Calculated properties

formula & symmetry & system & experimental value & functional & mean atomic volume [A^3/atom] \\
\hline
wurtzite AlAs & P63mc & -1.2% uniaxial strain along [0001] & unstrained AlAs (F-43m): volume = 22.67 Å³/atom (diffraction) & r²SCAN & 22.7 \\
MgBi2O6 & P42/mnm & -1% biaxial strain in the (001) plane & - & AM05 & 12.8 \\